{"compound": "Al1 Hg3", "space_group": "I4/mmm", "method": "PBEsol", "volume per atom [A^3/atom]": 21.9}
{"compound": "Ba3 O9 Ti2 Zr1", "space_group": "P4mm", "method": "PBEsol", "volume per atom [A^3/atom]": 13.3}
{"compound": "marcasite-type ruthenium diantimonide", "space_group": "Pnnm", "method": "PET-OMat-S (machine-learned potential)", "volume per atom [A^3/atom]": 21.8, "experiment": "volume = 21.05 Å³/atom (diffraction)"}
{"compound": "barium disulfide (BaS₂)", "space_group": "C2/c", "method": "r²SCAN+D4", "volume per atom [A^3/atom]": 29.4, "experiment": "volume = 29.04 Å³/atom (diffraction)"}
{"compound": "NiAs-type molybdenum mononitride", "method": "PBEsol", "volume per atom [A^3/atom]": 9.8, "experiment": "MoN (P63mc): volume = 10.01 Å³/atom (diffraction)"}
{"compound": "N2 O1 Zr2", "space_group": "I4/mmm", "method": "LDA", "volume per atom [A^3/atom]": 17.2}
{"compound": "Cd3 Y1", "space_group": "Fm-3m", "system": "at 4 GPa", "method": "PBEsol", "volume per atom [A^3/atom]": 20.8, "experiment": "Cd3 Y1 (Fm-3m) at ambient pressure: volume = 25.45 Å³/atom (diffraction)"}
{"compound": "Ca1 Ge2 Ni2", "space_group": "I4/mmm", "method": "PET-OMat-S (machine-learned potential)", "volume per atom [A^3/atom]": 16.8}
{"compound": "Ag1 Br2 Cu1", "space_group": "P3m1", "system": "+0.5% biaxial strain in the (0001) plane", "method": "PBE", "volume per atom [A^3/atom]": 27.1}
{"compound": "Hf2 N4 Ti1 W1", "space_group": "P2/m", "method": "PBE", "volume per atom [A^3/atom]": 10.8}
{"compound": "germanium carbide (GeC)", "space_group": "Cm", "system": "-1.2% uniaxial strain along [010]", "method": "PBE", "volume per atom [A^3/atom]": 12.7}
{"compound": "Fe4 Mg1 Ni1 O8", "space_group": "R3m", "method": "r2SCAN", "remark": "not the ground state", "volume per atom [A^3/atom]": 10.7}
{"compound": "Sn1 Ti6 Zn1", "space_group": "P-6m2", "system": "-0.5% biaxial strain in the (11-20) plane", "method": "PBE", "volume per atom [A^3/atom]": 17.2}
{"compound": "CsCl-type sodium fluoride", "method": "r2SCAN", "volume per atom [A^3/atom]": 10.9, "experiment": "NaF (Fm-3m): volume = 12.44 Å³/atom (303 K, diffraction)"}
{"compound": "Ag1 In1 Y2 Zn8", "space_group": "Pmmm", "method": "PBE", "volume per atom [A^3/atom]": 18.6}
{"compound": "SnGe3Se2Te2", "space_group": "Pm", "system": "-3% biaxial strain in the (001) plane", "method": "LDA", "volume per atom [A^3/atom]": 23.9}
{"compound": "Co4 Hf1 Si4 Zr1", "space_group": "C2/m", "system": "-3% uniaxial strain along [100]", "method": "SevenNet-0 (machine-learned potential)", "volume per atom [A^3/atom]": 13.4}
{"compound": "FeB-type TiSi", "space_group": "Pnma", "system": "-2.4% uniaxial strain along [010]", "method": "SevenNet-0 (machine-learned potential)", "volume per atom [A^3/atom]": 14.9}
{"compound": "Al5 In1", "space_group": "P2/m", "system": "-1.2% uniaxial strain along [001]", "method": "PET-MAD-S 1.6 (machine-learned potential)", "volume per atom [A^3/atom]": 17.5}
{"compound": "TaNbSe5", "space_group": "I4mm", "method": "PBE", "volume per atom [A^3/atom]": 40.0}
{"compound": "titanium disulphide (TiS₂)", "space_group": "P-3m1", "method": "PBE+D3(BJ)", "volume per atom [A^3/atom]": 17.9, "experiment": "volume = 18.96 Å³/atom (diffraction)"}
{"compound": "CdNiO2", "space_group": "Pmmm", "method": "PBE", "volume per atom [A^3/atom]": 11.7}
{"compound": "TiVO4", "space_group": "I-4m2", "method": "PET-OMat-S (machine-learned potential)", "volume per atom [A^3/atom]": 11.6}
{"compound": "TiGeO4", "space_group": "Cmmm", "system": "+1.6% biaxial strain in the (001) plane", "method": "rigid-ion Morse (force field)", "volume per atom [A^3/atom]": 10.1}
{"compound": "Hg5 S1 Te4", "space_group": "R3m", "method": "Stillinger-Weber (force field)", "volume per atom [A^3/atom]": 31.7}
{"compound": "Al3 In1 P4", "space_group": "Amm2", "system": "+0.75% uniaxial strain along [100]", "method": "AM05", "volume per atom [A^3/atom]": 22.0}
{"compound": "Ba1 O6 Pb1 Zr2", "space_group": "Pmm2", "system": "+3% biaxial strain in the (001) plane", "method": "LAK", "volume per atom [A^3/atom]": 15.8}
{"compound": "Co1 Mn1 O6 Sr2", "space_group": "P4/mmm", "system": "-1.5% biaxial strain in the (110) plane", "method": "PBE", "volume per atom [A^3/atom]": 11.1}
{"compound": "manganese silicon nitride (MnSiN₂)", "space_group": "Cm", "system": "-3% uniaxial strain along [001]", "method": "SevenNet-0+D3(BJ) (machine-learned potential)", "volume per atom [A^3/atom]": 9.8, "experiment": "unstrained MnSiN2 (Pna21): volume = 10.83 Å³/atom (diffraction)"}
{"compound": "GST225 (Ge₂Sb₂Te₅)", "space_group": "Cm", "system": "-3% uniaxial strain along [001]", "method": "PBE", "volume per atom [A^3/atom]": 31.6}
{"compound": "As1 In2 N1", "space_group": "R3m", "system": "+1% biaxial strain in the (11-20) plane", "method": "SevenNet-l3i5 (machine-learned potential)", "volume per atom [A^3/atom]": 22.0}
{"compound": "Lu2TiCoO6", "space_group": "Fm-3m", "method": "PBEsol", "volume per atom [A^3/atom]": 10.6}